Computed values

compound & symmetry & system & method & remark & result & measured \\
\hline
InNbN2Br2 & - & 2D sheet & DFT (PBEsol) & - & E_f -0.69 eV atom⁻¹ & - \\
lithium niobate-type TiFeO3 & - & - & DFT (PBEsol) & doubtful & spin polarization near the Fermi level -99.98 %; maximum atom-resolved spin moment 3.595 Bohr magnetons & TiFeO3 (R-3): ordered moment 4 μB (for Fe, approximate, neutron diffraction) \\
chalcopyrite zinc germanium arsenide & - & (110) in-plane biaxial strain of -1% & DFT (PBEsol) & - & computed Eg^dir 0.215 eV & unstrained ZnGeAs2 (chalcopyrite, I-42d): band gap 1.15 eV (at Γ) \\
LiInO2 & I41/amd & +1.2% biaxial strain in the (001) plane & AM05 & - & volume per atom 11.3 Å³/atom & - \\
AgNiSeTe & R3m & at 12 GPa & PET-OMat-S (machine-learned potential) & - & volume per atom 17.8 Å³/atom & - \\
tetragonal Ba2TiCrO6 & P4/mmm & - & SevenNet-l3i5 (machine-learned potential) & - & softest optical mode frequency at q = 0 (negative if unstable) -194.1 1/cm & - \\
ZrTaWC3 & P-3m1 & P-3m1 order with 33% unlike pairs & DFT (PBEsol) & - & E_f -0.54 eV atom⁻¹ & - \\
tetragonal YInN2 & P4/nmm & - & DFT (PBE) & without LO-TO splitting & top zone-centre optical mode 579 1/cm & - \\
trigonal ordered SnSTe0.5Se0.5 & P3m1 & - & HSE06 hybrid DFT & - & computed Eg 0.00 eV & - \\
Na3As-type sodium antimonide & - & - & revPBE & - & computed Eg 0.41 eV & band gap 1.1 eV (hexagonal, n-type photocathode) \\
In2GaAlSbAs3 & Cm & -3% uniaxial strain along [100] & DFT-LDA & - & computed Eg 0.00 eV & - \\
Ni8As6BiSb & Fmm2 & +1.5% uniaxial strain along [001] & DFT (PBE) & - & unit-cell parameter a 7.423 angstrom; lattice parameter b 10.19 angstrom; lattice constant c 13.28 angstrom; D_calc 8.263 g/cm3; mean nearest-neighbour distance 2.461 angstrom; smallest first-neighbour distance of antimony 2.553 angstrom & - \\
tetragonal ZrV2Cu4Si6 & I4/mmm & - & DFT (PBE) & - & unit-cell parameter a 3.592 angstrom; lattice constant c 27.18 angstrom & - \\
KI & Pm-3m & +2.4% biaxial strain in the (110) plane & rSCAN & - & effective mass of electrons 0.30 m_e & unstrained KI (Fm-3m): electron mass 0.4 m_e (band mass, cyclotron resonance) \\
cubic Sr2OsGaO6 & Fm-3m & - & MACE-MPA-0 (machine-learned potential) & not the ground state & volume per atom 12.5 Å³/atom & - \\
monoclinic Ba2SrTi3O9 & Cm & +2.25% biaxial strain in (001), no Poisson relaxation & DFT (PBEsol) & - & computed Eg^dir 2.663 eV & - \\
tetragonal NaBiTe2 & P4/mmm & - & PET-OMat-S (machine-learned potential) & without LO-TO splitting & top zone-centre optical mode 174 1/cm & - \\
beta-copper(I) tetraiodomercurate(II) & - & +2.4% biaxial strain in (100), no Poisson relaxation & r2SCAN meta-GGA & - & hole conductivity effective mass (directional harmonic mean) 0.554 m_e; ⟨σ∥⟩ (tension positive) 0.886 GPa & - \\
rhombohedral ordered Cd0.5Zn0.5S0.5Se0.5 & R3m & - & DFT (PBEsol) & - & E_f -0.66 eV atom⁻¹ & - \\
orthorhombic barium titanate & Amm2 & - & DFT (PBE) & - & D_calc 5.806 g/cm3; mean nearest-neighbour distance 2.065 angstrom; unit-cell parameter a 3.974 angstrom; lattice parameter b 5.770 angstrom; lattice constant c 5.817 angstrom; mean distance between the barium site and the 5 closest atoms 2.799 angstrom & a = 3.981, b = 5.671, c = 5.69 Å (diffraction, on the paper's own axes); BaTiO3 (tetragonal, P4mm): density 5.9988 g/cm³ (single crystal, 298 K) \\
calcite-type iron carbonate & - & - & DFT-LDA & not the ground state & net spin moment 0.00 Bohr magnetons per atom & - \\
orthorhombic ordered AlP0.5As0.25Sb0.25 & Pmm2 & at a pressure of 4 GPa & DFT (PBEsol) & - & volume per atom 21.9 Å³/atom & - \\
orthorhombic ZrTaSi4 & F222 & - & DFT (PBEsol) & - & volume per atom 15.2 Å³/atom & - \\
hafnium triselenide & - & 2D sheet & DFT (PBEsol) & without LO-TO splitting & top zone-centre optical mode 281 1/cm & - \\
orthorhombic ordered W0.5Mo0.5O3 & Pmma & - & DFT (PBE) & - & computed Eg^dir 0.195 eV & - \\
hexagonal Mg3BiPAs2 & P-6m2 & at a pressure of 1.5 GPa & DFT (PBEsol) & without LO-TO splitting & top zone-centre optical mode 427 1/cm & - \\
orthorhombic Ba2LaTaO6 & Pmm2 & - & DFT (PBEsol) & without LO-TO splitting & top zone-centre optical mode 781 1/cm & - \\
GeGaSbTe4 & - & 2D sheet & HSE06 hybrid DFT & - & computed Eg^dir 0.848 eV & - \\
AlB2-type yttrium diboride & - & (0001) in-plane biaxial strain of +2% & DFT (PBE) & without LO-TO splitting & top zone-centre optical mode 571 1/cm & - \\
orthorhombic ordered Hf0.5Ti0.5GeSi & F222 & (010) in-plane biaxial strain of +1.6% & DFT (PBE) & - & unit-cell parameter a 5.128 angstrom; lattice parameter b 8.612 angstrom; lattice constant c 9.054 angstrom; D_calc 7.106 g/cm3; mean nearest-neighbour distance 2.688 angstrom; smallest first-neighbour distance of titanium 2.709 angstrom & - \\
cubic NaBaNbBiO6 & F-43m & at a pressure of 16 GPa & DFT (PBEsol) & - & volume per atom 13.3 Å³/atom & - \\
monoclinic Ag5CuSn2 & Pm & - & PET-OMat-S (machine-learned potential) & - & bulk modulus K 75 GPa & - \\